Simulation summary

crystal, symmetry, case, functional, cell volume per atom [Å³/atom], measured
Co2NiPt, #156, -2.4% uniaxial strain along [1-100], PW91, 12.3, -
GeO3Pb, #63, -, r²SCAN+rVV10, 12.1, "GeO3Pb (R-3): volume 17.08 Å³/atom (293 K, diffraction)"
GaInP2, #156, -, PET-OMat-S (machine-learned potential), 23.6, -
Al2AsP, #216, -, RPBE, 22.7, -
InGaO3, Cm, +1.5% uniaxial strain along [010], PBE+D3, 12.5, unstrained InGaO3 (P63/mmc): volume 11.42 Å³/atom (diffraction)
N2SnZn, #160, +1.5% biaxial strain in the (11-20) plane, PBE, 14.4, -
Ga3InS4, #156, -, rev-vdW-DF2, 22.8, -
MgO3Zn2, #164, +3% biaxial strain in the (0001) plane, PBEsol, 10.0, -